Computed values

| crystal | symmetry | system | functional | remark | result | experiment |
|---|---|---|---|---|---|---|
| ScRh3 | No. 221 | - | RPBE | - | net spin moment 0.00 μB per atom | - |
| LuNi2B2C | I4/mmm | - | B3LYP | - | lattice parameter along the a axis 3.511 Å; unit-cell parameter c 10.416 Å | a = 3.472 Å (298 K) |
| AgBiP2Se6 | R-3 | - | LDA | - | lattice parameter along the a axis 6.545 Å; unit-cell parameter c 38.542 Å | a = 6.644, c = 39.636 Å (powder X-ray diffraction) |
| calcium carbide (CaC2) | No. 139 | - | HSE | - | calculated band gap 2.66 eV | - |
| delafossite CuInO2 | R-3m | - | rVV10 | - | calculated band gap 0.19 eV | - |
| brucite magnesium hydroxide | - | - | r²SCAN | - | lattice parameter along the a axis 3.149 Å; unit-cell parameter c 4.678 Å | a = 3.15, c = 4.77 Å (brucite) |
| B3 aluminum antimonide | - | - | SCAN | - | lattice parameter along the a axis 6.166 Å | a = 6.136 Å (298 K) |
| KSb5S8 | No. 7 | at the r2SCAN+rVV10 geometry | B3LYP | it relaxed far from the starting structure | calculated direct band gap 2.66 eV | optical gap = 1.82 eV (crystalline) |
| RbCuZrSe3 | No. 63 | - | revPBE | - | mean atomic volume 27.3 Å³/atom | - |
| niobium triselenide (NbSe3) | No. 11 | - | optB88-vdW | - | E_f -0.70 eV per atom | - |
| monoclinic samarium phosphate | - | - | r2SCAN+D4 | - | ε(0) 10.8 | static permittivity = 11.1 (ceramic, microwave frequency) |
| D022 vanadium trialuminide | - | - | LAK | - | spin magnetic moment of V 0.00 Bohr magnetons | - |
| Th3P4-type La3Te4 | - | - | r²SCAN | - | cohesive energy per atom 4.84 eV per atom | - |
| Cr3Si-type Mo3Al | - | - | r2SCAN+D3 | - | E_f -0.26 eV per atom | - |
| yttrium orthoaluminate perovskite | - | - | r2SCAN+rVV10 | - | rigidity modulus μ of the isotropic aggregate 127 GPa; E_iso 319 GPa; ν_iso 0.251; second-order elastic constant C11 321 GPa; second-order elastic constant C12 138 GPa; second-order elastic constant C13 135 GPa | - |
| cubic boron arsenide | - | - | r²SCAN | - | E_f -0.10 eV per atom | - |